Simulation summary

* triclinic In2GaAlSe4S2 (space group #1): GGA-PBE enthalpy of mixing ΔH_mix from the R3 end members In2GaAlSe6 and In2GaAlS6 8.634 meV per atom
* α-tin(II) selenide, ultrathin sheet, 4-layer-thick film: HSE06@PBE E_vac − E_CBM 3.52 eV; vs observed: SnSe (orthorhombic (GeS-type, Pnma)): electron affinity 4.03 eV ((100) face, photoemission plus optical absorption)